Simulation summary

Crystal	Symmetry	System	Theory	Remark	Result	expt.
rock-salt InP	Fm-3m	-	PBEsol	without LO-TO splitting	top zone-centre optical mode 169 1/cm	InP (zincblende, F-43m): highest zone-centre phonon 308.2 cm⁻¹ (4.2 K, quoted from earlier work)
inverse perovskite La3InN	-	-	WC	-	D(E) averaged from about 0.2 eV below to about 0.2 eV above E_F 0.531 states/eV per atom	-
Lu3ZrS4	No. 221	-	r2SCAN	-	E_f -1.96 eV per atom	-
BaPbH6	No. 166	-	PBEsol	-	bulk modulus 34 GPa	-
NaFe4Sb12	No. 204	+4.5% biaxial strain in the (001) plane, other dimensions held	PBE	-	magnetization M 0.18 Bohr magnetons per atom	-
La3CI5	No. 2	-	PET-OMAD-S (machine-learned potential)	-	volume per atom 36.2 Å³/atom	-
Sn5Ge7	No. 8	-	PBEsol	-	volume per atom 27.5 Å³/atom	-
GeSi5N8	No. 82	-	PBE	doubtful: it includes the strain energy of another functional's geometry	E_f -0.86 eV per atom	-
NbTiS4	-	2D form	PBE	-	lowest q = 0 optical phonon frequency ν_opt (minus sign if imaginary) 84.49 1/cm	-
TaW2MoN4	No. 164	-2.4% biaxial strain in the (0001) plane, other dimensions held	optB88-vdW	-	calculated bandgap 0.00 eV	-
Pb2TeS	R-3m	-1.5% biaxial strain in the (0001) plane	PBE	-	a-axis lattice constant 4.371 angstrom; lattice constant c 22.09 angstrom; density 7.822 g/cm^3; ⟨d_NN⟩ 3.073 angstrom; shortest bond length from S to its first coordination sphere 3.019 angstrom; longest S–neighbour distance in the first coordination sphere 3.019 angstrom	-
InGaAl4Sb6	No. 156	+0.8% biaxial strain in the (0001) plane	RPBE	-	calculated E_g (direct) 0.189 eV	-